Calculated properties

- BaPdBiO6 (space group P312): MACE-MPA-0 (machine-learned potential) cell volume per atom 17.1 A^3/atom
- In4Se5S (space group Cm), -2.4% uniaxial strain along [010]: rVV10 cell volume per atom 26.2 A^3/atom
- HfZrSnS6 (space group R3): HSE06+D3(BJ) cell volume per atom 21.7 A^3/atom
- Fr3CsCuBr3 (space group Amm2): DFT-PBEsol cell volume per atom 48.4 A^3/atom
- BeCd2S2Se (space group Imm2): PET-MAD-S 1.6 (machine-learned potential) cell volume per atom 22.2 A^3/atom
- ScPt (space group Cmcm): rev-vdW-DF2 cell volume per atom 18.5 A^3/atom [lab value: ScPt (Pm-3m): volume = 17.45 Å³/atom (diffraction)]
- Tl2BaSn2Te4 (space group C2/m), -3% uniaxial strain along [010]: DFT-PBEsol cell volume per atom 34.1 A^3/atom
- Pb2MgSnTe4 (space group P4mm): vdW-DF3-opt2 cell volume per atom 32.1 A^3/atom
- YIr2Ga2 (space group I4/mmm): DFT (r2SCAN) cell volume per atom 17.7 A^3/atom
- WMoGeSi3 (space group Cm): SOGGA11 cell volume per atom 14.3 A^3/atom
- TiRuGe (space group P-62m): r2SCAN+rVV10 cell volume per atom 14.8 A^3/atom
- BaRu2AsP (space group I4mm): HISS cell volume per atom 20.2 A^3/atom